Computed values

At the PBEsol level, CoPtCu [P3m1, #156] (on the lattice of CoAgCu) shows a net magnetic moment μ of 0.0 μB per atom.
According to PBE+U, Mg24LuEu4 [I-43m, #217] has an atomic volume of 26 Å³ per atom.
According to LDA, 1T-TiSe2 (at 4 GPa) has a theoretical band gap of 0.0 eV. Measurements on TiSe2 (1T, normal (undistorted) phase, P-3m1) at ambient pressure find a band gap of 0.08 eV (single crystal, ARPES).
At the revPBE level, Hg2TeS [P4/mmm] (at 1 GPa) shows a density of states N(E) averaged over approximately EF ± 0.2 eV of 0.436 states/eV per atom and a mean Fermi speed of 6.943 10⁵ m/s.
According to CHGNet 0.3.0+D3(BJ) (machine-learned potential), K3P [P63/mmc] has an atomic volume of 34 Å³ per atom.
According to PBEsol, Pb2SnTiS6 [Amm2, #38] has a me* of 1.13 m0.
According to PBEsol, ZrTaCu2 [P4mm, #99] (+2% biaxial strain in the (001) plane) has an atomic volume of 16 Å³ per atom.
At the PBE+D3(BJ) level, W3VS8 [Pmm2, #25] (-0.8% uniaxial strain along [100]) shows a density of states N(E) averaged over approximately EF ± 0.4 eV of 0.236 states/eV per atom, an E_strain of 0.828 meV per atom and a uniaxial stress (+ tensile, − compressive) of -1.865 GPa.